Computed values

| crystal | symmetry | system | functional | result | expt. |
|---|---|---|---|---|---|
| Ta3Se4S2 | - | sheet | PW91 | calculated VBM–CBM gap 0.00 eV | - |
| hexagonal ZnZrP | No. 189 | +1.2% uniaxial strain along [0001] | PET-MAD-S 1.6 (machine-learned potential) | average volume per atom 16.0 Å³ per atom | - |
| hexagonal BeLiSb | No. 186 | - | PET-OMAD-S (machine-learned potential) | average volume per atom 16.5 Å³ per atom | volume = 16.78 Å³/atom (diffraction) |
| CdHgS2 | P3m1 | +1.5% biaxial strain in the (0001) plane, other dimensions held | LDA | calculated VBM–CBM gap 0.29 eV | - |
| MgCd2Se3 | P63mc | - | AM05 | bulk modulus B0 48 GPa | - |
| orthorhombic In2W2BC | No. 38 | - | PBEsol | formation enthalpy 0.34 eV atom⁻¹ | - |
| orthorhombic CuO (cupric oxide) | No. 64 | +1.2% biaxial strain in the (001) plane | rev-vdW-DF2 | mean density of states in a window of roughly ±0.2 eV centred on EF 0.757 states/eV per atom; strain energy Es 1.717 meV atom⁻¹; average in-plane normal stress (+ tensile, − compressive) 2.110 GPa | - |
| Pd3Bi2S2 | R-3m | - | SevenNet-l3i5 (machine-learned potential) | average volume per atom 21.2 Å³ per atom | - |
| tetragonal SnCd6Se7 | No. 139 | on the lattice of Pb6SnSe7 | rev-vdW-DF2 | mean density of states in a window of roughly ±0.4 eV centred on EF 0.173 states/eV per atom | - |
| β-lithium orthovanadate | - | at 3 GPa | PBEsol | longest center-to-vertex distance in the V coordination polyhedron 1.716 Å; relative volume change -4.023 % | - |
| In2GaSe2S | - | sheet | PW91 | electron affinity 4.44 eV | - |
| tetragonal GaSc5Y2N8 | No. 123 | +1% biaxial strain in the (001) plane | PBEsol | min. optical phonon freq. at Γ (imag. as negative) -159.2 cm⁻¹ | - |